Calculated properties

CoNiCu10 in C2/m
functional: r2SCAN+rVV10
V/N: 11.2 Å^3/atom

CaAgSeCl in R-3m
functional: optB88-vdW
remark: doubtful: it relaxed to a cell whose proportions differ from the given one's by over 8%
formation energy: -1.66 eV atom⁻¹

ScPt2Zn in I4/mmm
functional: MACE-MPA-0 (machine-learned potential)
G_VRH: 58.94 GPa
E_VRH: 158.1 GPa
elastic stiffness c11: 215.3 GPa
elastic stiffness c12: 119.1 GPa
elastic stiffness c13: 147.7 GPa
elastic stiffness c33: 243.3 GPa

BaZrO3 in R-3
functional: DFT (r2SCAN)
remark: without LO-TO splitting
highest phonon wavenumber at q = 0 (without LO–TO splitting): 649 cm^-1
measured: BaZrO3 (cubic perovskite, Pm-3m): highest zone-centre phonon 520 cm⁻¹ (ceramic, IR spectroscopy)

MgTl2SeSTe2 in P1
functional: DFT (LDA)
electron band mass: 0.07 m_e

CsLaPbF6 in P3
functional: hybrid DFT (HSE06)
theoretical direct band gap: 6.678 eV

PdAu7 in Fm-3m
functional: EAM (force field)
lowest zone-centre optic mode frequency (negative when imaginary): 51.71 cm^-1

In2SeBr2Cl2 in Fmmm
functional: DFT (LDA)
direction-averaged hole mass m_h (harmonic mean): 0.235 m_e
max. Γ phonon freq. (computed cell): 248.4 cm^-1
mixing energy relative to In2SeCl4 and In2SeBr4 in the I4/mmm structure: -1.013 meV per atom

rutile SnO2, shear strain of +1.5% between the [001] and [110] directions
functional: DFT (r2SCAN)
theoretical E_g: 1.73 eV
measured: unstrained SnO2 (tetragonal, P42/mnm): band gap 3.54 eV (300 K)

Mo2Co3Ni in P-6m2
functional: DFT (r2SCAN)
remark: doubtful
lowest zone-centre optic mode frequency (negative when imaginary): 67.29 cm^-1

Pt3Cd2Cu in P-3m1
functional: hybrid DFT (HSE06)
lowest zone-centre optic mode frequency (negative when imaginary): 40.26 cm^-1

CdPb2HgSTe3 in Pm
functional: rSCAN
remark: doubtful: the cell and its end members may not have kept one structure
mixing energy relative to Cd3HgSTe3 and Pb3HgSTe3 in the Pm structure: 29.95 meV per atom

Sc2NiAl in P4/mmm
functional: AM05
density of states within about 0.2 eV of the Fermi energy: 0.607 states/eV per atom
average band velocity magnitude at E_F: 3.192 10⁵ m/s

BaSr2S3 in P-3m1
functional: DFT (PBEsol)
remark: without LO-TO splitting
highest phonon wavenumber at q = 0 (without LO–TO splitting): 255 cm^-1

HfSnS3Se in Pm
functional: GW (G₀W₀@HSE06)
theoretical E_g: 1.05 eV

4Hb-TaS2, biaxially strained by -2.25% in the (11-20) plane
functional: MS-B86bl
density of states within about 0.4 eV of the Fermi energy: 0.496 states/eV per atom

InZn in Pmmn
functional: DFT (PBEsol)
ρ_calc: 7.360 g/cm^3
average nearest-neighbor distance ⟨d_NN⟩: 2.816 Å
lattice parameter c: 4.603 Å
average Zn-site bond length (12 nearest neighbors): 3.089 Å

CsCuAlF6 in C2, in the CsAgAlF6 lattice
functional: PBEsol+DMFT
theoretical E_g: 6.12 eV

AgBO2 in I-42d
functional: SCAN+rVV10
remark: doubtful
direction-averaged hole mass m_h (harmonic mean): 2.300 m_e

HgGaCl4 in P-1
functional: DFT (LDA)
V/N: 24.6 Å^3/atom

Ti4Rh in R-3m
functional: DFT (PBEsol)
formation energy: -0.38 eV atom⁻¹

LaCuTe in P4/nmm, in the LaAuTe lattice
functional: DFT (PBEsol)
theoretical E_g: 0.00 eV

stannite-type CuZn2InS4
functional: PET-MAD-S 1.6 (machine-learned potential)
lowest zone-centre optic mode frequency (negative when imaginary): 77.10 cm^-1

Mg2Cd3S5 in R3m, +0.75% biaxial strain in the (0001) plane
functional: DFT (r2SCAN)
elastic strain energy: 0.880 meV per atom
mean in-plane stress σ_∥ (positive = tensile): 0.768 GPa